First-principles data

1. CuAu-ordered InGaP2, +2% biaxial strain parallel to (001): AM05 harmonic mean of the directional hole effective masses 0.169 mₑ, E_strained − E_unstrained 5.859 meV atom⁻¹, direction-averaged in-plane stress σ_ip (positive for tension) 2.068 GPa
2. PdBiSe (P213): PET-OMAD-S (machine-learned potential) longitudinal wave speed c_L in a polycrystal 3.619 km s⁻¹, transverse acoustic velocity v_T in polycrystalline form 1.752 km s⁻¹, Debye temperature derived from elastic moduli 209.0 K; vs measured: Debye temperature = 186 K (calorimetric, low-temperature heat capacity)
3. delafossite cuprous aluminate (R-3m): TPSS electron band mass 0.68 mₑ
4. cubic antiperovskite K3BrO: PBEsol computed direct band gap 0.901 eV
5. rock salt barium selenide: HSE06@PBE computed direct band gap 2.949 eV; vs measured: smallest direct gap = 3.66 eV (NaCl structure, 2 K, at X)
6. hcp elemental silver (P63/mmc): vdW-DF-C09 average DOS within approximately ±0.2 eV of the Fermi level 0.282 states/eV per atom, Fermi velocity averaged over the Fermi surface 13.29 10⁵ m/s
7. cubic rhenium trioxide, under 10 GPa pressure: rev-vdW-DF2 Fermi velocity averaged over the Fermi surface 8.637 10⁵ m/s
8. hexagonal Li3P (P63/mmc), -1% biaxial strain in the (0001) plane: PET-OMat-S (machine-learned potential) (remark: without LO-TO splitting) highest Γ-point phonon frequency 484 cm-1
9. hcp cadmium metal, under 3 GPa pressure: PBEsol+D3(BJ) average DOS within approximately ±0.2 eV of the Fermi level 0.211 states/eV per atom, Fermi velocity averaged over the Fermi surface 14.05 10⁵ m/s
10. layered LiRhO2: PBEsol C44 35.55 GPa, largest normal-mode wavenumber at the simulation cell's Brillouin-zone center 544.2 cm-1, Hill-averaged Poisson ratio 0.327, longitudinal wave speed c_L in a polycrystal 5.632 km s⁻¹, transverse acoustic velocity v_T in polycrystalline form 2.855 km s⁻¹, Debye temperature derived from elastic moduli 452.9 K
11. HfTi2N3 (I4/mmm): r2SCAN softest optical mode frequency at q = 0 (negative if unstable) 162.7 cm-1
12. rutile GeO2 (P42/mnm), +4.5% biaxial strain in the (100) plane: optB86b-vdW E_strained − E_unstrained 42.99 meV atom⁻¹, direction-averaged in-plane stress σ_ip (positive for tension) 15.96 GPa
13. AlB2-type titanium diboride (P6/mmm): PET-OMAD-S (machine-learned potential) G_VRH 248.4 GPa, polycrystalline Young's modulus (Hill) 555.1 GPa, C11 635.3 GPa, C12 61.73 GPa, C13 90.29 GPa, C33 443.8 GPa; vs measured: shear modulus = 255 GPa (polycrystal, 293 K, evaluated trend of published measurements), Young's modulus = 540 GPa (C32 hexagonal), C11 = 690 GPa (hexagonal, single crystal, 298 K), C12 = 48.98 GPa (single crystal, 300 K), C13 = 99 GPa (hexagonal), C33 = 439.3 GPa (single crystal)
14. trigonal NbTa2 (P-3m1): PET-OMAD-S (machine-learned potential) G_VRH 30.39 GPa, polycrystalline Young's modulus (Hill) 85.95 GPa, C11 205.2 GPa, C12 149.5 GPa, C13 147.3 GPa, C33 200.9 GPa
15. InGaN2 (R3m): PBEsol compression modulus 155 GPa
16. trigonal HfMoSi (P3m1): PBEsol compression modulus 156 GPa